How well do first-principles methods describe C10H8Br2Fe (P21)?

### Volume
| source | value | notes |
|---|---|---|
| HSE06+D3(BJ) | 11.5 Å³/atom | calculated |
| rVV10 | 11.29 Å³/atom | calculated |
| SCAN+rVV10 | 11.14 Å³/atom | calculated |
| r²SCAN+D3(BJ) | 11.44 Å³/atom | calculated |
| r²SCAN+rVV10 | 11.23 Å³/atom | calculated |
| PET-OMat-S+D3(BJ) (machine-learned potential) | 11.29 Å³/atom | calculated |
| expt. | 11.53 Å³/atom | 100 K, diffraction |

### Highest zone-center phonon (calculated without LO-TO splitting)
| source | value | notes |
|---|---|---|
| PET-OMat-S+D3(BJ) (machine-learned potential) | 3184 cm⁻¹ | calculated |
| rVV10 | 3164 cm⁻¹ | calculated |
| HSE06+D3(BJ) | 3283 cm⁻¹ | calculated |
| r²SCAN+D3(BJ) | 3248 cm⁻¹ | calculated |
| expt. | 3110 cm⁻¹ | powder, 295 K, FTIR in KBr pellet |